Computed values

[PBE] NbW2TiO8 (Cmmm): formation enthalpy = -2.3 eV/atom
[BLYP] Cu2ScGaO4 (P-3m1): mean atomic volume = 13 Å^3/atom
[r2SCAN] Sn3Ag (P-6m2) (remark: doubtful: it includes the strain energy of another functional's geometry): formation enthalpy = 0.2 eV/atom
[LDA] TaBiSn2O6 (Fm-3m): formation enthalpy = -1.8 eV/atom
[PBEsol] ScInO3 (P63/mmc), at 3 GPa: lattice constant a = 3.414 Å, unit-cell edge length c = 12.44 Å, mass density = 5.494 g/cm3, mean nearest-neighbour distance = 2.070 Å, average distance from the Sc site to its 5 nearest neighbors = 2.020 Å
[PBEsol] InVScC (P-6m2): computed band-gap energy = 0.0 eV
[PBE0] InTe (P63/mmc), +0.75% uniaxial strain along [11-20]: computed smallest valence-to-conduction band gap at the same k-point = 1.467 eV; vs experiment: InTe (P63/mmc): band gap 1.8 eV (film, 2 layers, scanning tunnelling spectroscopy)
[MACE-MPA-0 (machine-learned potential)] Pb2KRbI6 (P4/mmm): mean atomic volume = 52 Å^3/atom